Calculated properties

tetragonal intermetallic MoCr7 (I4/mmm), biaxial ε∥ = +2%, (001) plane / HSE / volume: 12 Å³ per atom
orthorhombic intermetallic Rh2Ni3 (Immm) / HSE03 (remark: doubtful: the cell isn't fully relaxed) / volume: 12 Å³ per atom
triclinic As4NbP4Ta3 (P1) / PET-MAD-S 1.6 (machine-learned potential) / volume: 17 Å³ per atom
hexagonal intermetallic CdTi (P-6m2) / MACE-MPA-0 (machine-learned potential) / volume: 20 Å³ per atom [observed: CdTi (P4/nmm): volume 18.88 Å³/atom (diffraction)]
orthorhombic O8Se3Te (Ama2) / MACE-MPA-0+D3(BJ) (machine-learned potential) / volume: 15 Å³ per atom
trigonal Bi4Cl4OS3 (P3m1) / rVV10 / volume: 27 Å³ per atom
orthorhombic intermetallic MgZr2Ta (Cmmm) / r²SCAN / volume: 22 Å³ per atom
Hf3MnO (Pm-3m) / r²SCAN (remark: doubtful) / volume: 17 Å³ per atom
monoclinic intermetallic VRh (P2/m) / LDA / volume: 13 Å³ per atom [observed: VRh (P4/mmm): volume 13.58 Å³/atom (diffraction)]
monoclinic Sr3Ga2As4 (strontium gallium arsenide) (C2/c) / HSE / volume: 27 Å³ per atom
monoclinic AsGa2Lu2P2Sb (P2) / N12 / volume: 22 Å³ per atom
orthorhombic CH3Cl (Cmc2_1), at 6 gigapascals / HSE06+D3 / volume: 9 Å³ per atom
hexagonal intermetallic CaZnSn (P6_3/mmc) / PET-OMAD-S (machine-learned potential) / volume: 24 Å³ per atom [observed: CaZnSn (P63mc): volume 23.86 Å³/atom (diffraction)]
BaLaGa2Ge2 (P-3m1) / r²SCAN / volume: 26 Å³ per atom
tetragonal Cu2GeMgTe4 (I-42m), biaxial ε∥ = +4.5%, (001) plane / HSE / volume: 30 Å³ per atom
Cs2K2OAt2 (I4/mmm) / GGA-PBEsol / volume: 41 Å³ per atom